Computed values

At the TPSS level, tetragonal ScNaN2I2 in P4/mbm shows a D(E) averaged from about 0.4 eV below to about 0.4 eV above E_F of 0.359 states/eV per atom.
At the DFT (PBE) level, cubic Sn2LaLiO6 in Fm-3m (remark: without LO-TO splitting) shows a highest-frequency Γ mode without LO–TO splitting of 824 cm-1.
According to rev-vdW-DF2, trigonal PbSi5C3Ge3 in P3m1 has a volume per atom of 16 Å^3/atom.
At the DFT (PBE) level, hexagonal Al3TiC3 in P63/mmc (+2% biaxial strain in the (0001) plane) (remark: doubtful: the average over energy may be far from the value at the Fermi level itself, and can even change the other way) shows a D(E) averaged from about 0.4 eV below to about 0.4 eV above E_F of 0.237 states/eV per atom.
At the rSCAN level, Pt2Si in I4/mmm (+1.5% uniaxial strain along [001]) shows a D(E) averaged from about 0.2 eV below to about 0.2 eV above E_F of 0.233 states/eV per atom and a Fermi velocity averaged over the Fermi surface of 11.44 10⁵ m/s.
According to r2SCAN+D4, cubic CuLaO3 (started as Pm-3m) (remark: doubtful: it includes the strain energy of another functional's geometry) has a formation enthalpy of -2.3 eV per atom.
When unstrained CoSi2 (Fm-3m) is measured, the volume is 12.87 Å³/atom (diffraction). According to SevenNet-0 (machine-learned potential), CaF2-type CoSi2 (+1.5% biaxial strain in the (001) plane) has a volume per atom of 13 Å^3/atom.
According to PBE+D3(BJ), monoclinic AlGa3P2As2 in Cm has a computed smallest direct gap of 1.217 eV.
According to PBE+U, CaV2F10 in C2 has a volume per atom of 16 Å^3/atom.
According to DFT-LDA, tetragonal Ge5SiN8 in I-4 (-2.4% biaxial strain in the (001) plane) (remark: doubtful) has a harmonic average of the effective mass of holes over crystal directions of 1.415 m_e.
According to DFT (PBEsol), Ba2SrZr3O9 in Cmmm has an electron effective mass m* of 0.49 m_e.
At the revPBE level, 1T-TiLiSe2 shows a D(E) averaged from about 0.2 eV below to about 0.2 eV above E_F of 0.571 states/eV per atom and a Fermi velocity averaged over the Fermi surface of 3.428 10⁵ m/s.
At the HSE06@PBE level, trigonal W2SSe3 in P3m1 shows a computed bandgap of 1.2 eV.
According to DFT (PBEsol), cubic AlZnLi2 in Fm-3m has a computed bandgap of 0.0 eV.
According to DFT (PBEsol), BaSrRuO4 in I4mm (+1% biaxial strain in the (001) plane) has a volume per atom of 14 Å^3/atom.
According to r2SCAN+D3(BJ), monoclinic CuTe2I in P21/c (+2.25% shear strain between [001] and [010]) has an average nearest-neighbour interatomic distance of 2.556 Å, a min. Cu–1NN distance of 2.538 Å and a longest center-to-vertex distance in the Cu coordination polyhedron of 2.643 Å.
According to DFT (PBEsol), monoclinic Ni2Pt2SiGe3 in Pm has a D(E) averaged from about 0.2 eV below to about 0.2 eV above E_F of 0.308 states/eV per atom.
According to optB88-vdW, trigonal SnWTe4 in P3m1 has a volume per atom of 31 Å^3/atom.
According to DFT (PBE), monoclinic Hf3SiO8 in C2/m (+2% biaxial strain in the (010) plane, other dimensions held) (remark: doubtful) has an E_strained − E_unstrained of 11.53 meV/atom.
According to DFT (PBE), rhombohedral Li2SbPO6 in R-3 has a computed bandgap of 2.4 eV.
According to optB88-vdW, CdI2-type MgI2 (-0.8% biaxial strain in the (0001) plane) has an E_strained − E_unstrained of 0.726 meV/atom and an average in-plane normal stress (+ tensile, − compressive) of -0.453 GPa.
At the PET-OMat-S (machine-learned potential) level, orthorhombic Ni3Fe3Mn2 in Pmm2 (remark: without LO-TO splitting) shows a highest-frequency Γ mode without LO–TO splitting of 285 cm-1.
In the lab, Zr2Cu (I4/mmm) shows a formation enthalpy of -33 kJ/mol (by calorimetry). According to r2SCAN meta-GGA, tetragonal Zr2Cu in I4/mmm (remark: doubtful: it includes the strain energy of another functional's geometry) has a formation enthalpy of -0.1 eV per atom.
At the DFT (PBE) level, LiPtF6 in R-3 (+1.5% biaxial strain in the (0001) plane) shows a computed bandgap of 0.0 eV.